* TaGe2 (P6222), (0001) surface, 11.3 Å film: r²SCAN workfunction 4.43 eV
* LaIrSi₃(100) surface (I4mm), 8.6 Å film: vdW-DF2 workfunction 3.95 eV
* molybdenum diarsenide (MoAs₂) (C2/m), (100) facet, 4.0 Å film: GGA-PBE workfunction 4.49 eV
* niobium(IV) selenide (NbSe₂) (P6₃/mmc), 2D slab, 3 layers: DFT-LDA workfunction 5.27 eV
* PtNi₂, slab model of the (001) surface, about 12 Å thick ({110} on the underlying cubic axes): r²SCAN workfunction 4.36 eV
* tungsten(IV) telluride (WTe₂) (Pmn2₁), 2D slab, 1 layer: optB88-vdW workfunction 3.82 eV; vs observed: WTe2 (Pmn21): work function = 4.9 eV ((001) face, laser ARPES)
* AuAl (P21/m), (010) surface, 8.7 Å film: GGA-PBEsol workfunction 4.27 eV
* NbAl (P-6m2), (11-20) surface, 10.3 Å film: GGA-PBE workfunction 3.82 eV
* NbMn, slab model of the (010) surface, about 11 Å thick ({110} on the underlying cubic axes), with Fe for the outermost Mn: GGA-PBEsol workfunction 4.32 eV
* TaReSi₄(110) surface (C2/m), 9.0 Å film: vdW-DF2 workfunction 4.89 eV
* SrSnP(100) surface (P4/nmm), 8.6 Å film: r²SCAN workfunction 3.39 eV
* Hf₂CO(101̄0) surface (R3̄m), 5.6 Å film: DFT-LDA workfunction 4.30 eV
* zirconium(III) nitride (ZrN) (P6₃/mmc), (101̄0) facet, 5.5 Å film: rVV10 workfunction 3.86 eV; vs observed: ZrN (Fm-3m): work function = 3.9 eV
* Bi₂InSbS₂Te₄, Mg substitutional on Bi (Mg(Bi)) (site 2 of 2) in a sheet, 1 in 4: r²SCAN+rVV10 (remark: doubtful) workfunction 5.80 eV
* FeSi-type chromium monosilicide(001) surface, 9.1 Å film: GGA-PBEsol (remark: doubtful) workfunction 4.43 eV; vs observed: CrSi (P213): work function = 3.47 eV (298 K)
* NbSeTe (P3̄m1), 2D slab, 1 layer: r²SCAN (remark: doubtful) workfunction 5.40 eV
* Co2GeSi (P21), (001) surface, 4.5 Å film: GGA-PBEsol workfunction 4.69 eV
* AuFeTe₂(101̄0) surface (P3̄m1), 14.3 Å film: GGA-PBEsol (remark: doubtful) workfunction 4.76 eV
* TiNbGe4 (Amm2), (010) surface, 3.7 Å film: GGA-PBE workfunction 4.51 eV
* 4H-metallic silver(0001) surface, 16.3 Å film: MS2 workfunction 4.61 eV; vs observed: Ag (phase not stated): work function = 4.64 eV (one particular crystal face)
* rock-salt lead monoselenide(110) surface, 6.6 Å film: HSE workfunction 4.52 eV
* platinum ditelluride (PtTe₂) (P3̄m1), (112̄0) facet, 8.1 Å film: GGA-PBE workfunction 4.42 eV; vs observed: PtTe2 (1T, P-3m1): work function = 4.65 eV (single crystal, (001) face, ultraviolet photoelectron spectroscopy)
* Hf₂RuNi(110) surface (P4/mmm), 6.8 Å film: GGA-PBE workfunction 4.13 eV
* NbRh, slab model of the (110) surface, about 8 Å thick: rSCAN workfunction 4.49 eV
* ReSSe (P3̄m1), 2D slab, 3 layers: PBE+D3(BJ) (remark: doubtful) workfunction 4.07 eV
* Ti₂ZnSi(110) surface (Pmmm), 9.0 Å film: GGA-PBEsol workfunction 4.28 eV
* MoPt2-type VPt₂(010) surface, 7.6 Å film: GGA-PBE workfunction 4.77 eV
* cobalt monosilicide (CoSi), slab model of the (110) surface, about 10 Å thick, with Pd for the outermost Co: GGA-PBE workfunction 4.94 eV
* FeB-type hafnium monosilicide(100) surface, 17.2 Å film: GGA-PBE workfunction 2.78 eV
* LaCu₂(101̄1) surface (P6/mmm), 13.2 Å film: MS2 workfunction 3.21 eV
* Ni₃P₂Cl₂(010) surface (C2/m), 7.9 Å film: GGA-PBE workfunction 5.45 eV
* InSbSe₃, P substitutional on Se (P(Se)) (next to 3 Sb) in a sheet, 4.76% P: GGA-PBE (remark: doubtful) workfunction 5.63 eV